Computed values

In2Al2P3As (Pmm2)
functional: r²SCAN
mean atomic volume: 23.6 Å³/atom

ordered InSe0.5S0.5, 2D sheet
functional: WC
remark: doubtful
E_vac − E_VBM: 6.13 eV

LiAlH4(110) surface (P-43m), d_slab = 14.2 Å
functional: r²SCAN
E_vac − E_VBM: 7.14 eV

B3N2P(100) surface (Imm2), d_slab = 4.1 Å
functional: HSE06@PBE
E_vac − E_VBM: 6.45 eV

EuGe2-type CaSi2 (P-3m1), Bi_Si defect, sublattice concentration 1/18
functional: GGA-PBE
DOS within ~0.4 eV of EF: 0.227 states/eV per atom

ordered MoS0.5Se1.5 (P3m1), I_S defect (site 2 of 2), sublattice concentration 1/6
functional: PBE+D3(BJ)
lattice parameter a: 3.253 angstrom
c-axis lattice parameter: 25.43 angstrom
average distance from the dopant site to its 3 nearest neighbors: 2.775 angstrom
lattice volume change on a per-atom basis: 1.811 %

FePt2Ni (Pmmm)
functional: optB88-vdW
remark: doubtful: it includes the strain energy of another functional's geometry
formation energy: -0.17 eV atom⁻¹

Al6Te2SSe3, 2D sheet
functional: rSCAN
remark: doubtful: it includes the strain energy of another functional's geometry
formation energy: -0.73 eV atom⁻¹

quartz-type GeO2(0001) surface, d_slab = 5.7 Å
functional: GGA-PBEsol
E_vac − E_VBM: 8.14 eV

Na2O (Fm-3m)
functional: GGA-PBE
theoretical largest gap near EF: 1.893 eV
theoretical energy separation between the highest filled and lowest empty states: 1.893 eV

ordered Mg0.5Zn0.5O(100) surface (Pmn2_1), d_slab = 8.2 Å
functional: HSE06@PBE
theoretical bandgap: 3.93 eV
measured: Mg0.5Zn0.5O (alloy): band gap = 4.5 eV (film)

SiO2, (001) thin film, approx. thickness 9 Å, Se instead of the outermost O
functional: r²SCAN
electron affinity: 3.91 eV

GaBP2 (P-4m2)
functional: GGA-PBE
lattice parameter a: 3.504 angstrom
c-axis lattice parameter: 5.182 angstrom

WC-type TaC(11-20) surface (P-6m2), d_slab = 9.1 Å
functional: GGA-PBEsol
E_surf: 2.87 J/m^2
measured: TaC (phase not stated): mean surface energy = 1.29 J/m² (1373 K)

Ag2CuAl (Cm)
functional: LDA
theoretical bandgap: 0.00 eV

ZrTe2 (P-3m1)
functional: optB88-vdW
remark: doubtful: it includes the strain energy of another functional's geometry
formation energy: -0.89 eV atom⁻¹
measured: formation enthalpy = -294.1 kJ/mol (powder, 298.15 K, fluorine combustion calorimetry)